Calculated properties

Crystal & Symmetry & System & Functional & Computed band gap [eV] & experimental value \\
\hline
sodium yttrium sulfide (NaYS2) & R-3m, no. 166 & - & PBE0@PBE & 4.11 & NaYS2 (R-3m): band gap 4.01 eV (doped, band edge in photoluminescence excitation) \\
Mg4H2O5 & P-3m1, no. 164 & - & HSE06@PBE & 6.24 & - \\
(10-10)-oriented 2H-gallium phosphide surface & - & film 13.5 angstroms in thickness & PBE+D3(BJ) & 1.37 & GaP (P63mc): band gap 2.19 eV (nanostructure, film, 10 K, photoluminescence excitation) \\
BiSbSeTe2 & P21/m & sheet, 1 layer & HSE06 & 1.19 & - \\
Ti2Ru2IrRhAl2 & I4mm & - & LDA & 0.00 & - \\
PdP2 & C2/c & - & PBEsol & 0.28 & band gap 0.65 eV \\
(11-20)-oriented AuInTe2 surface & R3m, no. 160 & film 9.3 angstroms in thickness & BLYP & 0.73 & - \\
lanthanum yttrium sulfide (LaYS3) & P3m1, no. 156 & (11-20) surface plane, film 9.0 angstroms in thickness & HSE06@PBE & 3.35 & bulk LaYS3 (P21/m): band gap 2.0 eV (at an unstated temperature) \\
(100)-oriented LiBiSeTe surface & Pmn2_1, no. 31 & film 8.9 angstroms in thickness & rev-vdW-DF2 & 0.67 & - \\
(11-20)-oriented KSn2AsBr2 surface & P-6m2, no. 187 & film 6.3 angstroms in thickness & HSE06 & 0.65 & - \\
lead hafnate (PbHfO3) & P4mm, no. 99 & - & r2SCAN & 2.70 & PbHfO3 (perovskite, Pbam): band gap 3.4 eV (optical measurement) \\
(100)-oriented VReSi4 surface & C2/m, no. 12 & film 11.5 angstroms in thickness & PBEsol & 0.00 & - \\